DFT results

At the DFT-HSE06 level, CsCr2F6 (Imma) shows a maximum local magnetic moment of 3.14 μ_B, a saturation magnetization of 0.55 T and an energy of the lowest non-ferromagnetic order relative to the ferromagnetic state of 0.0 meV per magnetic atom.

According to r2SCAN+rVV10, Ag2TiSe3 (Cmc21) has a modulus of rigidity (G) of 12 GPa and a Young's modulus E of 31 GPa.

According to DFT-r2SCAN, CoFe2Se4 (Cmcm) has an E_f of -0.30 eV per atom.

According to DFT-HSE06, thortveitite-type scandium pyrogermanate has a magnetic moment per atom of 0.00 Bohr magnetons per atom.

According to DFT-r2SCAN, CeNbN3 (P21/m) has a volumetric mass density of 5.86 g/cm^3 and an atomisation energy per atom of 6.40 eV per atom.

According to DFT-r2SCAN, aluminum phosphate (AlPO4) (C222) has a volume per atom of 22.5 Å³/atom. Experimentally, AlPO4 (P3121) has a volume of 12.86 Å³/atom (diffraction).

At the r2SCAN+rVV10 level, CsDyMg2S4 (R-3m) shows a volumetric mass density of 4.17 g/cm^3 and a formation energy with respect to competing phases of 107 meV atom⁻¹.

According to DFT-r2SCAN, MnVF6 (P21/c) has a maximum local magnetic moment of 3.59 μ_B, a saturation magnetization of 0.68 T, a magnitude of the spin polarization at the Fermi level of 100 % and an energy of the lowest non-ferromagnetic order relative to the ferromagnetic state of 6 meV per magnetic atom.